compound, space group, experiment, functional, result
monoclinic Sn2CuPtLa, "P2_1/m, No. 11", -, DFT-r2SCAN, interband ε2 (3 eV) 11; interband ε2 (5 eV) 7.8
monoclinic CaTeO3, "P2_1/c, No. 14", -, r2SCAN shifted to the HSE06 gap, onset of direct absorption at 1 per μm 4.71 eV; calculated onset above band gap 0.28 eV; onset of direct absorption at 10 per μm 4.93 eV; direct absorption at 589 nm 0.00 per μm; efficiency of an ideal solar cell 0.5 μm thick by direct absorption 0.0 %
orthorhombic Co2Er5Te2, "Cmcm, No. 63", -, DFT-r2SCAN, volume 24.0 Å³/atom
clinoenstatite (MgSiO3), P21/c, "refractive index 1.654 (clinoenstatite, at 589 nm), size of the birefringence 0.009 (clinoenstatite, single crystal, at 589 nm); MgSiO3 (Pbca): electronic permittivity 2.69 (along b, 60 K, polarised infrared reflectance)", r2SCAN shifted to the HSE06 gap, refractive index at long wavelengths 1.62; electronic permittivity 2.64; refractive index at 589 nm 1.64; birefringence at long wavelengths 0.009; birefringence at 589 nm 0.009; Abbe number 82
monoclinic LuKGeSe3, "P2_1/m, No. 11", -, r2SCAN+rVV10, mean Bader basin volume (K) 21.6 Å³; mean Bader basin volume (Lu) 14.3 Å³; mean Bader basin volume (Ge) 19.0 Å³; mean Bader basin volume (Se) 36.3 Å³
monoclinic Cr2Mg2O7, "C2/m, No. 12", -, r2SCAN+U, effective density of valence states at 300 K 2.6e+20 per cm³; distance to the next valence band of its spin 0.00 eV; distance to the valence top of the other spin 1.31 eV
triclinic HgCr2P4O14, "P-1, No. 2", -, DFT-HSE06, calculated least direct gap 3.56 eV; calculated band gap with spin-orbit coupling 3.28 eV
Tm3Cu4Sn4, Immm, -, DFT-r2SCAN, resistivity times mean free path along worst axis 48.0 ×10⁻¹⁶ Ω m²
tetragonal Pt3MnY2Si4, "P-4m2, No. 115", -, DFT-r2SCAN, plasma frequency 3.10 eV; rms Fermi velocity 5.00 ×10⁵ m/s; resistivity times mean free path 26.7 ×10⁻¹⁶ Ω m²; lowest plasma frequency 2.20 eV; highest plasma frequency 3.47 eV; resistivity times mean free path along best axis 21.5 ×10⁻¹⁶ Ω m²
Zr2Pd3In, P-3m1, -, DFT-r2SCAN, mean Bader charge (Zr) 1.69 e; mean Bader charge (Pd) -1.19 e; mean Bader charge (In) 0.18 e
rhombohedral AlTi2N, "R-3m, No. 166", -, DFT-r2SCAN, absorption of a small sphere in water (400 to 700 nm) 13 μm²/μm³; absorption of a small sphere in water (700 to 1350 nm) 5.5 μm²/μm³
monoclinic Ag5Rh2La4, "P2/m, No. 10", -, DFT-r2SCAN, shear modulus 18.8 GPa; Young's modulus 51.3 GPa; Poisson ratio 0.37; density 8.01 g/cm³; hydrostatic bulk modulus 64.1 GPa; universal anisotropy index 0.72
orthorhombic LuTe3, "Cmcm, No. 63", -, r2SCAN+rVV10, elastic constant (C11) 105 GPa; elastic constant (C12) 12.0 GPa; elastic constant (C13) 76.3 GPa; elastic constant (C22) 62.7 GPa; elastic constant (C23) 10.6 GPa; elastic constant (C33) 109 GPa
CaRhIO6, P-31c, -, DFT-r2SCAN, calculated band gap 2.15 eV
RbCoNbS3, P21/m, -, DFT-r2SCAN, states at the Fermi level 0.080 per eV per atom
NbCr4Al, F-43m, -, DFT-r2SCAN, volume 13.1 Å³/atom
RuRh5Al6, Immm, -, DFT-r2SCAN, colour CIELAB (L*) 75; colour CIELAB (a*) 0.00; colour CIELAB (b*) 3; colour CIELAB (C*) 3
trigonal BeZnS2, "P3m1, No. 156", -, r2SCAN with spin–orbit coupling, valence spin splitting 0.00 meV; conduction spin splitting 1 meV
triclinic V3O5, "P-1, No. 2", "V3O5 (monoclinic, low-temperature, P2/c): optical gap 0.62 eV (below the 430 K transition, optical data)", r2SCAN+U, calculated band gap 0.51 eV
C8H12O8Si, P-421c, -, r2SCAN+rVV10, nearest neighbours (H–C) 1.09 Å; nearest neighbours (C–O) 1.21 Å; nearest neighbours (Si–O) 1.64 Å
monoclinic Ni2Cs3Cl8, "C2, No. 5", -, r2SCAN+U+rVV10, volume 31.1 Å³/atom
LiLaZr2N4, Cmcm, -, r2SCAN shifted to the HSE06 gap, refractive index at long wavelengths 2.93; electronic permittivity 8.58; refractive index at 589 nm 3.32; birefringence at long wavelengths 0.220; birefringence at 589 nm 0.708; onset of direct absorption at 1 per μm 1.58 eV
orthorhombic PdY2O4, "Pbca, No. 61", -, DFT-HSE06, calculated band gap 1.92 eV
Sb(SeO3)2, R3, -, r2SCAN+rVV10, permittivity at 633 nm (ε1) 4.8; permittivity at 633 nm (ε2) 0.05
tetragonal Ni2FeNb, "I4/mmm, No. 139", -, DFT-r2SCAN, site moments (Nb) -0.36 μB; site moments (Fe) 2.51 μB; site moments (Ni) 0.17 μB
monoclinic Ir3NiCo4, "C2/m, No. 12", -, DFT-r2SCAN, formation energy 0.06 eV/atom
orthorhombic Co2FeSc2, "Immm, No. 71", -, DFT-r2SCAN, mean Bader basin volume (Sc) 11.3 Å³; mean Bader basin volume (Fe) 17.4 Å³; mean Bader basin volume (Co) 18.7 Å³
monoclinic Li2InHP2O8, "P2_1, No. 4", -, DFT-r2SCAN, electron mass (along b) 0.56 m_e; electron mass (at 2° from [10−1]) 0.59 m_e; electron mass (at 26° from the normal to the bc plane) 0.68 m_e
orthorhombic InY2B2, "Cmmm, No. 65", -, DFT-r2SCAN, field gradient Vzz (B) -1.17 ×10²¹ V/m²; field gradient's asymmetry (B) 0.33; quadrupole coupling size (B) 1.15 MHz; highest NQR line (B) 0.584 MHz
tetragonal Co2ScGe2, "I4/mmm, No. 139", -, DFT-r2SCAN, "electrons per atom (filled shells, Ge 4p) 3.1; band centre from the Fermi level (filled shells, Ge 4p) -3.95 eV"
monoclinic Pt2PoSe3, "C2/m, No. 12", -, r2SCAN+rVV10, volume 24.8 Å³/atom
monoclinic RuSrN3, "P2/m, No. 10", -, DFT-r2SCAN, absorption of a small sphere in water (400 to 700 nm) 15 μm²/μm³; absorption of a small sphere in water (700 to 1350 nm) 9.3 μm²/μm³